Simulation summary

compound & symmetry & case & theory & remark & computed bandgap energy [eV] & expt. \\
\hline
HfVN2 & P-6m2 & - & PW91 & - & 0.00 & - \\
rutile titanium(IV) oxide & - & - & LDA+U & - & 2.25 & band gap = 3.0 eV (rutile, direct) \\
Ti$_3$Co$_3$Ge$_2$Si & No. 189 & (0001) plane strained biaxially by -3% & GGA-PBEsol & - & 0.00 & - \\
K2TaNbO6 & P4mm & -1.6% biaxial strain in the (001) plane & HSE06@PBE & - & 3.60 & unstrained KTa0.5Nb0.5O3 (alloy): band gap = 3.6 eV \\
Tl$_4$PbTe$_3$ & No. 140 & (001) plane strained biaxially by +2.25% & GGA-PBEsol & doubtful: the gap is so narrow that the bands may be crossed or inverted & 0.13 & unstrained Tl4PbTe3 (tetragonal, I4/mcm): band gap = 0.19 eV (single crystal, ellipsometry / UV-vis diffuse reflectance) \\
Ge$_2$SiN$_4$ & No. 11 & (001) plane strained biaxially by -1.5% & GGA-PBEsol & - & 3.03 & - \\
TiWRuCu & P4mm & - & DFT-LDA & - & 0.00 & - \\
In6P5As & C222 & -2.4% biaxial strain in the (001) plane & HSE06@PBE & - & 1.08 & - \\
Zn$_2$RuPt & No. 123 & external pressure of 2 GPa & GGA-PBEsol & - & 0.00 & - \\
rock-salt strontium monotelluride & No. 225 & - & HSE & - & 2.40 & smallest direct gap = 3.6 eV (optical spectroscopy) \\
MnFe$_6$Co & No. 123 & (001) plane strained biaxially by -0.5% & GGA-PBE & - & 0.00 & - \\
W2Mo2STe7 & Pm & +2% uniaxial strain along [100], other dimensions held & DFT-LDA & - & 0.54 & - \\
cubic SrHfO3 & Pm-3m & - & DFT-LDA & - & 3.58 & band gap = 6.1 eV (cubic perovskite) \\
lithium tellurite & No. 9 & (100) plane strained biaxially by +0.5% & PBE0@PBE & - & 4.51 & - \\
ScPSe$_2$Te$_2$ & No. 187 & - & LDA+SOC & - & 0.00 & - \\
CoNi$_2$Si$_6$ & No. 164 & +1% (0001) biaxial strain, out-of-plane dimension fixed & GGA-PBE & - & 0.00 & - \\